Simulation summary

r²SCAN+SOC predicts that FeNi12As3 (space group P4/mmm) has a magnetocrystalline anisotropy constant of -0.45 MJ/m³ and a magnetic anisotropy energy (MAE) of -0.083 meV per magnetic atom.
r²SCAN+SOC gives trigonal AgCaCl6Cr (space group #163) a magnetocrystalline anisotropy constant of 0.0018 MJ/m³ and a magnetic anisotropy energy (MAE) of 0.0024 meV per magnetic atom.
r²SCAN+SOC gives tetragonal BFe (space group #141) a magnetocrystalline anisotropy constant of 0.29 MJ/m³, a magnetic anisotropy energy (MAE) of 0.030 meV per magnetic atom, a magnetic anisotropy field HK of 0.48 T, a κ (magnetic hardness) of 0.40 and an upper limit of the energy product of 403 kJ/m³. Measurements on BFe (Pnma) find a magnetic anisotropy constant of 0.4 MJ/m³ (an effective constant for the orthorhombic crystal, at room temperature).
r²SCAN+SOC predicts that tetragonal Fe2Ga2IrMn2Ni (space group #115) has a magnetocrystalline anisotropy constant of 3.63 MJ/m³ and a magnetic anisotropy energy (MAE) of 0.46 meV per magnetic atom.
r²SCAN+SOC gives tetragonal BiCmO2Cl2 (space group #99) a magnetocrystalline anisotropy constant of 0.79 MJ/m³ and a magnetic anisotropy energy (MAE) of 0.54 meV per magnetic atom.
r²SCAN+SOC gives trigonal C2CrGa2Mn3 (space group #156) a magnetocrystalline anisotropy constant of -0.080 MJ/m³ and a magnetic anisotropy energy (MAE) of -0.011 meV per magnetic atom.
r²SCAN+SOC predicts that monoclinic Mn2Se4Tl2V (space group #12) has a magnetocrystalline anisotropy constant of 0.015 MJ/m³ and a magnetic anisotropy energy (MAE) of 0.0070 meV per magnetic atom.
r²SCAN+SOC predicts that rhombohedral Fe3GeTi2 (space group #166) has a magnetocrystalline anisotropy constant of -0.40 MJ/m³ and a magnetic anisotropy energy (MAE) of -0.067 meV per magnetic atom.
r²SCAN+SOC gives Hf5Fe4Rh (space group P4/mmm) a magnetocrystalline anisotropy constant of 0.29 MJ/m³ and a magnetic anisotropy energy (MAE) of 0.072 meV per magnetic atom.
r²SCAN+SOC predicts that LiGd4AuO8 (space group Cmmm) has a magnetocrystalline anisotropy constant of 0.0006 MJ/m³ and a magnetic anisotropy energy (MAE) of 0.0002 meV per magnetic atom.
r²SCAN+SOC predicts that tetragonal Co2Ni3 (space group #139) has a magnetocrystalline anisotropy constant of 1.28 MJ/m³, a magnetic anisotropy energy (MAE) of 0.085 meV per magnetic atom, a magnetic anisotropy field HK of 2.5 T, a κ (magnetic hardness) of 1.00 and an upper limit of the energy product of 323 kJ/m³. Measurements on Co0.4Ni0.6 (alloy, Fm-3m) find a magnetic anisotropy constant of -0.0074 MJ/m³ (293 K, K1; composition in %).
r²SCAN+SOC predicts that monoclinic CoPd6Pt (space group #12) has a magnetocrystalline anisotropy constant of 1.38 MJ/m³, a magnetic anisotropy energy (MAE) of 1.0 meV per magnetic atom, a magnetic anisotropy field HK of 7.6 T, a κ (magnetic hardness) of 2.88 and an upper limit of the energy product of 41 kJ/m³.